DFT results

| compound | space group | case | theory | cell volume per atom [Å3/atom] | lab value |
|---|---|---|---|---|---|
| W3VGeSi7 | I4mm | - | DFT (PBE) | 13.7 | - |
| Mo2P3F3 | Cmmm | 1.5 GPa | DFT (r2SCAN) | 20.0 | - |
| Sc4Ga3N7 | C2/m | - | DFT (r2SCAN) | 10.6 | - |
| CuAu-I ordered InGaAs2 | P-4m2 | +3% uniaxial strain along [110] | DFT (PBE) | 26.9 | - |
| CdZn4Te5 | I-4m2 | - | DFT-LDA | 28.9 | - |
| GST-225 | P1 | ordering with P1 symmetry, 56% of pairs unlike | DFT (PBE) | 31.9 | - |
| B2NP | P-6m2 | - | PET-MAD-S 1.6+D3(BJ) (machine-learned potential) | 12.5 | - |
| SnGe | I-4m2 | 4 GPa | DFT (r2SCAN) | 21.9 | - |
| In4GaAlN6 | Cm | - | PET-MAD-S 1.6 (machine-learned potential) | 13.8 | - |
| Ge9Si7 | P3m1 | +0.5% biaxial strain in the (10-10) plane | Tersoff (force field) | 21.6 | - |
| NaAlTe2 | I4/mcm | - | DFT (PBEsol) | 27.9 | - |
| InGaO3 | R-3 | +1.6% biaxial strain in the (0001) plane | MACE-MPA-0 (machine-learned potential) | 11.8 | unstrained InGaO3 (P63/mmc): volume 11.42 Å³/atom (diffraction) |
| Ga4As3Bi | Pmm2 | under biaxial strain of -1.5% in the (001) plane | SevenNet-0 (machine-learned potential) | 25.4 | - |
| CuZn5Te6 | P3m1 | - | DFT (PBE) | 28.9 | - |
| Ge5SiN8 | R-3m | -2% biaxial strain in the (10-10) plane | MACE-MPA-0 (machine-learned potential) | 9.6 | - |
| calcium lanthanum sulphide | I-42d | under biaxial strain of -1% in the (001) plane | DFT (PBEsol) | 22.1 | - |